Computed values

Formula & Symmetry & Case & Functional & Remark & Result & experiment \\
\hline
BaH2 & Pnma & - & HSEsol & - & length of lattice vector a 6.697 Å; b lattice parameter 4.107 Å; lattice constant c 7.750 Å & a = 6.792, b = 4.168, c = 7.858 Å (diffraction, on the paper's own axes) \\
Li2In2GeS6 & Cc, monoclinic & - & MS2 & - & E_f -0.8 eV atom⁻¹ & - \\
c-BP & - & - & r²SCAN+rVV10 & - & single-crystal elastic constant C33 362 GPa; single-crystal elastic constant C44 198 GPa; single-crystal elastic constant C66 198 GPa & C44 = 160 GPa (zincblende, 298 K, Brillouin scattering) \\
pyrite-type RuO2 & - & - & HSE06+D3 & - & theoretical band gap 0.9 eV & RuO2 (rutile, P42/mnm): band gap = 0 eV (metallic, no gap) \\
cubic Laves phase HfV2 & - & - & MACE-MPA-0 (a learned potential that was trained on PBE), at its own relaxed structure and not DFT's & - & E_f 0.0 eV atom⁻¹ & - \\
AlB2-type TiB2 & - & - & PBE0 & - & single-crystal elastic constant C33 500 GPa; single-crystal elastic constant C44 282 GPa; single-crystal elastic constant C66 312 GPa & C33 = 440 GPa (single crystal), C44 = 260 GPa (single crystal, dynamic resonance), C66 = 302.7 GPa (resonant ultrasound spectroscopy) \\
rock-salt EuTe & Fm-3m & - & PBEsol & the same as its TO mode, since it is a metal in this method & wavenumber of the LO mode at the zone centre 123 cm-1 & EuTe (phase not stated): zone-centre LO phonon = 145 cm⁻¹ (1.8 K, resonant Raman scattering) \\
zero-dimensional perovskite Cs4PbBr6 & R-3c, rhombohedral & - & BLYP & - & highest Γ phonon frequency (with NAC) 112 cm-1 & - \\
Ba3V4O13 & C2/c, monoclinic & - & HSEsol & - & average volume per atom 16 Å³/atom & volume = 16.68 Å³/atom (diffraction) \\
cubic Laves phase LaPt2 & - & - & BEEF-vdW & - & average volume per atom 21 Å³/atom & volume = 19.58 Å³/atom (diffraction) \\
holmium orthoferrite (HoFeO3) & - & on the r2SCAN structure & HSE06 & on the structure from r²SCAN, of the electrons alone, at long wavelengths & optical refractive index 2.23; birefringence Δn 0.0546 & size of the birefringence = 0.042 (orthorhombic perovskite, at 633 nm) \\
LiMgVO4 & Cmcm, orthorhombic & - & PBE+D3 & - & low-frequency dielectric constant 9 & static permittivity = 9.1 (microwave dielectric measurement) \\